| crystal | symmetry | case | experiment | functional | calculated smallest direct gap [eV] |
|---|---|---|---|---|---|
| cubic perovskite KMgF3 | Pm-3m, cubic | biaxial ε∥ = +1.2%, (001) plane | - | AM05 | 7.204 |
| WMo3S8 | Pmm2 | +3% biaxial strain in the (010) plane | - | HSE06@PBE | 1.720 |
| K4SnS4 | P-43m, cubic | - | - | PBEsol | 1.959 |
| ordered ZnSe0.5Te0.5 | R3m, rhombohedral | biaxial ε∥ = -3%, (0001) plane | unstrained ZnSe0.5Te0.5 (alloy, F-43m): band gap = 2.12 eV | PBE | 0.424 |
| LaLuAl2O6 | P4/mmm, tetragonal | at 3 GPa | - | PBEsol | 3.599 |
| SnS2 | Fd-3m, cubic | biaxial ε∥ = +1%, (001) plane | unstrained SnS2 (CdI2 type (C6), P-3m1): smallest direct gap = 2.88 eV (direct transition, optical absorption) | PBE | 1.188 |
| ordered In0.5Ga0.5N | P3m1, trigonal | - | In0.5Ga0.5N (alloy, wurtzite, P63mc): band gap = 1.75 eV (film, 295 K, optical absorption) | HSE06@PBE | 1.257 |
| TaNbSb2O10 | Pm, monoclinic | - | - | PBEsol | 1.680 |
| ordered GeS0.5Te0.5 | R3m, rhombohedral | - | - | PBEsol | 0.332 |
| rock-salt LiCl | Fm-3m, cubic | biaxial ε∥ = -1%, (110) plane | unstrained LiCl (Fm-3m): band gap = 9.4 eV | GW (G₀W₀@PBE) | 9.269 |
| ordered Hf0.5Zr0.5O2 | P21/m, monoclinic | biaxial ε∥ = -1%, (001) plane | - | HSE06@PBE | 6.327 |
| C | Fd-3m, cubic | at 12 GPa | C (Fd-3m): smallest direct gap = 7.06 eV (extrapolated to 0 K, by spectroscopic ellipsometry, on type IIa diamond, or 7.14 eV by another analysis of the spectra) | r2SCAN | 5.913 |